When tetragonal ZnBeS2 (P-4m2) (+3% isotropic strain within the (001) plane) is calculated with rSCAN, the atomic volume is 17.3 Å³/atom.
When hexagonal CaMg3 (P6_3/mmc) is calculated with GGA-PBEsol, the density of states N(E) averaged over approximately EF ± 0.2 eV is 0.628 states/eV per atom.
We ran GGA-PBEsol on Pt7Ni2 (P-31m) and found that its density of states N(E) averaged over approximately EF ± 0.2 eV is 1.586 states/eV per atom, its spin polarization ratio near the Fermi energy is -40.17 %, its GH is 91.10 GPa, its Young's modulus E in the Hill approximation is 245.7 GPa, its elastic stiffness constant C11 is 414.6 GPa and its elastic stiffness constant C12 is 211.0 GPa.
When rhombohedral YCaPS (R3m) is calculated with rSCAN (remark: doubtful: it includes the strain energy of another functional's geometry), the E_form is -2.08 eV per atom.
When orthorhombic Ga3PSb2 (Pmm2) is calculated with PET-OMat-S (machine-learned potential), the atomic volume is 26.7 Å³/atom.
We ran r²SCAN on Ti2Se (P63/mmc) (remark: without LO-TO splitting) and found that its ω_max(Γ) is 334 cm^-1.
We ran r²SCAN on tetragonal ordered Cs0.5Rb0.5HCl2 (I422) and found that its CBM effective mass is 0.44 m₀.
In experiments on unstrained Ta2Se (P4/nmm), the band gap is 0 eV (a metal, no gap). We ran HSE06+D3(BJ) on Ta2Se (P4/nmm) (+2.4% uniaxial strain along [100]) and found that its calculated band-gap energy is 0.00 eV.
We ran GGA-PBEsol on trigonal Ag3ZrY2 (P-3m1) (remark: without LO-TO splitting) and found that its ω_max(Γ) is 154 cm^-1.
We ran HSE on tetragonal Pd2Ti (I4/mmm) (uniaxial [100] strain of +2%) (remark: doubtful) and found that its strain energy per atom is -3.928 meV per atom.
We ran GGA-PBEsol on rhombohedral TiLa2PbO6 (R-3) (remark: without LO-TO splitting) and found that its ω_max(Γ) is 642 cm^-1.
We ran GGA-PBEsol on orthorhombic In2GaZnAu4Sr2 (C222) and found that its E_form is -0.53 eV per atom.
We ran DFT-LDA on cubic ordered CdTe0.25Se0.75 (P-43m) and found that its CBM effective mass is 0.04 m₀.
We ran PET-OMat-S (machine-learned potential) on orthorhombic Na6K3As2P (Immm) (+3% isotropic strain within the (010) plane) and found that its wavenumber of the lowest-lying optical phonon at the Brillouin zone centre (negative if imaginary) is 20.81 cm^-1.
When trigonal IrNaS2 (P-3m1) is calculated with GGA-PBEsol, the E_form is -0.75 eV per atom.
We ran GGA-PBEsol on Pd3CuAg2O6 (P2/m) and found that its wavenumber of the lowest-lying optical phonon at the Brillouin zone centre (negative if imaginary) is 84.19 cm^-1.
We ran HISS on cubic ordered Sc0.25In0.75N (P-43m) and found that its calculated band-gap energy is 2.77 eV.
We ran DFT-LDA on hexagonal VS2 (P6_3mc) (remark: not the ground state; doubtful) and found that its atomic volume is 15.8 Å³/atom.
We ran RPA@r2SCAN on B4PAsSb2 (Pmm2) and found that its E_form is 0.05 eV per atom.
When Cs2SrMgBi2 (P-4m2) is calculated with PBEsol+D3, the E_form is -0.63 eV per atom.
When triclinic SnAg2BeTe3Se (P1) is calculated with optB86b-vdW (remark: doubtful: it includes the strain energy of another functional's geometry), the E_form is -0.18 eV per atom.
We ran PET-OMat-S+D3(BJ) (machine-learned potential) on cubic NbAlBa2O6 (Fm-3m) (uniaxial [111] strain of -1.2%) and found that its strain energy per atom is 1.749 meV per atom and its σ (uniaxial, tension positive) is -3.639 GPa.
When A15 IrTi3 (Pm-3n) is calculated with PET-MAD-S 1.6 (machine-learned potential), the E_form is -0.64 eV per atom.
When monoclinic Sn2CdTe2Se (C2) is calculated with PET-OMat-S (machine-learned potential) (remark: without LO-TO splitting), the ω_max(Γ) is 125 cm^-1.